r2SCAN+D3(BJ) gives a (100) slab of BeAg2SnS4 (beryllium silver tin sulfide) [I-4, tetragonal] (8.4 Å thin film) an E_vac − E_CBM of 3.7 eV.
PBEsol predicts that the ordered In0.5Al0.5Se(010) surface [Cc, monoclinic] (13.0 Å thin film) has an E_vac − E_CBM of 3.7 eV.
HSEsol predicts that the ordered Ga0.75Al0.25As0.75Sb0.25(11-20) surface [R3m, rhombohedral] (10.2 Å thin film) has an E_vac − E_CBM of 4.2 eV.
WC gives a two-dimensional (2D) nanosheet of ordered Hf0.6Zr0.4Se2 an E_vac − E_CBM of 5.1 eV.
rVV10 predicts that the ordered In0.8Ga0.2As0.4Sb0.6(100) surface [Imm2, orthorhombic] (8.9 Å thin film) has an E_vac − E_CBM of 4.2 eV.
HSE06 gives a (100) slab of SrTiO3 (strontium titanium oxide) [P21/m, monoclinic] (16.1 Å thin film) an E_vac − E_CBM of 1.7 eV. Measurements on SrTiO3 (perovskite, Pm-3m) find an electron affinity of 4.1 eV (single crystal).
SOGGA gives neutral Te on the Pt site in a sheet of PtTeCl2 (32 atoms per supercell) an E_vac − E_CBM of 5.1 eV.
r2SCAN gives the BaLaNO(100) surface [Pca21, orthorhombic] (7.4 Å thin film) an E_vac − E_CBM of 1.0 eV.